Simulation summary

## TaCrC2 (space group P4/mmm), (110) surface, 4.3 Å thick film
DFT-HSE06 results
mean density of states in a window of roughly ±0.2 eV centred on E_F: 0.189 states/eV per atom

## PtPd2Ge4 (space group R-3m), (10-11) surface, 13.5 Å film
DFT-PBEsol results
mean density of states in a window of roughly ±0.2 eV centred on E_F: 0.386 states/eV per atom

## MnSrGe (space group P4/nmm)
EV93 results
mean density of states in a window of roughly ±0.2 eV centred on E_F: 0.611 states/eV per atom
spin polarisation in the vicinity of the Fermi level: -34.29 %
largest local magnetic moment (spin contribution): 2.454 Bohr magnetons
experimental value: ordered moment 3.29 μB (powder, for Mn, neutron diffraction)

## Ti4RhAg (space group P4/mmm), (110) surface, 4.2 Å film
DFT-r2SCAN results
mean density of states in a window of roughly ±0.2 eV centred on E_F: 1.528 states/eV per atom